Computed values

Q: What does r2SCAN0 give for NaPF6 (R-3)?
A: The volume is 13 Å^3/atom.
As measured, NaPF6 (Fm-3m) has a volume of 13.79 Å³/atom (diffraction).

Q: What does r2SCAN+rVV10 give for the cesium palladium iodide Cs2PdI6 (I4/mmm)?
A: The volume is 40 Å^3/atom.

Q: What does r²SCAN give for YCrFeSi2 (P4/nmm)?
A: The volume is 16 Å^3/atom.

Task: estimate the r2SCAN+U result for the manganese titanium oxide Mn5Ti3O12 (P1).
Answer: volume 11 Å^3/atom

Task: estimate the r2SCAN+rVV10 result for intermetallic RbK2GaBi2 (Ibam).
Answer: volume 41 Å^3/atom

Q: What does r²SCAN give for intermetallic ThNi3Ir2 (Cmmm)?
A: The volume is 15 Å^3/atom.

Q: What does r²SCAN give for the thallium tantalum sulfide TlTaS3 (Cmc2_1)?
A: The volume is 25 Å^3/atom.
Experimentally, TlTaS3 (Pnma) has a volume of 22.97 Å³/atom (diffraction).

Q: What does GGA-PBE give for Cs2S3Si (C2/m)?
A: The volume is 35 Å^3/atom.